DFT results

## ordered Ge0.875Si0.125 (space group #38)
GFN1-xTB (tight binding) results
volume: 24 Å³ per atom

## Mg3Zn5O8 (space group P3m1), +1% uniaxial strain along [1-100]
DFT (PBEsol) results
mean transverse strain: -0.371 %

## ScB5N6 (space group #189)
PET-OMAD-S+D3(BJ) (machine-learned potential) results
formation energy: -1.1 eV per atom

## Sn2LaLiO6 (space group #121)
DFT (PBEsol) results
density: 6.301 g/cm³
mean distance to the nearest neighbour: 2.128 Å
lattice constant a: 5.572 Å
lattice constant c: 8.135 Å
mean distance from the Li site to its 8 nearest neighbours: 2.630 Å

## ordered In1.5Al0.5O3 (space group #146), -3.6% biaxial strain parallel to (0001), zero out-of-plane strain
DFT (PBEsol) results
remark: without LO-TO splitting
highest zone-center phonon frequency: 708 cm⁻¹

## GdOBr (space group #129)
PBE+D3(BJ) results
remark: without LO-TO splitting
highest zone-center phonon frequency: 498 cm⁻¹

## FePS3 (space group #12), biaxially strained by -1.2% in the (001) plane
DFT-LDA results
remark: not the ground state
largest spin moment on one atom: 0.000 μB
mean in-plane stress, positive in tension: -2.447 GPa
experimental value: unstrained FePS3 (monoclinic layered, C2/m): ordered moment = 4.52 μB (single crystal, for Fe, 2 K, single-crystal neutron diffraction)

## ordered Si0.25Ge0.75 (space group #187)
GFN1-xTB (tight binding) results
remark: without LO-TO splitting
highest zone-center phonon frequency: 370 cm⁻¹

## Mo2Se3Te (space group P3m1), +0.8% biaxial strain in the (0001) plane
PBE+D3(BJ) results
lowest optical phonon at the zone centre (negative if imaginary): 30.84 cm⁻¹

## ZnSnPAs (space group P3m1)
MACE-MPA-0 (machine-learned potential) results
shear modulus (Hill average): 21.73 GPa
Young's modulus (Hill average): 57.11 GPa
elastic constant C11: 103.2 GPa
elastic constant C12: 49.90 GPa
elastic constant C13: 21.97 GPa
elastic constant C33: 79.26 GPa

## AlB2-type YSi2, biaxially strained by +3% in the (0001) plane
PET-OMAD-S (machine-learned potential) results
lowest optical phonon at the zone centre (negative if imaginary): 164.7 cm⁻¹

## LuCaNa3Se4 (space group #215)
DFT (PBEsol) results
bulk modulus: 37 GPa

## ordered Ti0.75Zr0.25O2 (space group #115)
r2SCAN meta-GGA results
volume: 10 Å³ per atom

## Ta2SrPbO6 (space group #123), +1.5% biaxial strain parallel to (110), zero out-of-plane strain
r2SCAN meta-GGA results
calculated band gap: 0.0 eV

## ZrYCl2, 2D slab, isotropic in-plane strain of +1.2%
DFT (PBE) results
mean distance to the nearest neighbour: 2.713 Å
height between the outermost atoms: 6.053 Å
shortest distance from Cl to its first shell of neighbours: 2.673 Å
longest distance from Cl to its first shell of neighbours: 2.753 Å

## ordered Sc0.5Ga0.5N (space group #123)
SCAN results
calculated band gap: 0.0 eV

## AlBNAs (space group R3m)
DFT (PBEsol) results
calculated band gap: 0.2 eV

## MoAl (space group #65)
DFT (PBEsol) results
remark: doubtful
mean Fermi velocity: 6.559 10⁵ m/s

## PdCoFe (space group #156), uniaxial strain ε = +2% along [0001]
EAM (force field) results
volume: 13 Å³ per atom

## PtCo4Ge (space group #187), cell parameters taken from Co4NiGe
DFT (PBEsol) results
density of states within about 0.2 eV of the Fermi level: 1.153 states/eV per atom
spin polarisation near the Fermi level: -45.29 %
largest spin moment on one atom: 1.435 μB

## TaBiPb2O6 (space group #225)
SevenNet-l3i5 (machine-learned potential) results
volume: 16 Å³ per atom

## CaHfCo5Ni5 (space group Cmm2)
DFT-LDA results
lattice constant a: 4.712 Å
lattice constant b: 8.103 Å
lattice constant c: 7.676 Å
density: 9.143 g/cm³
mean distance to the nearest neighbour: 2.378 Å

## Ta2S5 (space group I4/mmm), at 3 GPa
DFT (PBEsol) results
volume: 32 Å³ per atom

## CoRu5 (space group #164)
DFT (PBEsol) results
volume: 13 Å³ per atom